First-principles data

Mo1 Re1 S3 Se1 [P3m1], (0001) in-plane biaxial strain of +3%; PBE+D3(BJ); density of states within about 0.2 eV of the Fermi level 0.588 states/eV per atom; energy relative to the unstrained cell 16.60 meV/atom; mean in-plane stress, positive in tension 4.586 GPa
Tl2VCS [P-6m2]; PET-OMat-S (machine-learned potential); formation energy 0.29 eV/atom
Cu1 Mn6 Zn16 Zr6 [Fm-3m]; DFT (PBE); largest spin moment on one atom 3.100 μB
Ni3 Pt1 Si1 Sn1 [P3m1]; DFT (PBE) (remark: doubtful: it includes the strain energy of another functional's geometry); formation energy -0.28 eV/atom
Ge2 N4 Si1 [P2_1/m], uniaxial strain ε = +2% along [100]; SevenNet-l3i5 (machine-learned potential); energy relative to the unstrained cell 3.066 meV/atom; uniaxial stress, positive in tension 4.189 GPa
rock salt GaP [Fm-3m]; DFT (PBE); volume 17.2 Å³/atom; vs measured: GaP (F-43m): volume = 20.24 Å³/atom (diffraction)
Mo2 O8 Ta1 Ti1 [Pmm2]; rVV10; formation energy -2.23 eV/atom
Cr1 N3 Ta1 W1 [P-6]; DFT (PBEsol); density of states within about 0.2 eV of the Fermi level 0.455 states/eV per atom; spin polarisation near the Fermi level 70.60 %; largest spin moment on one atom 2.053 μB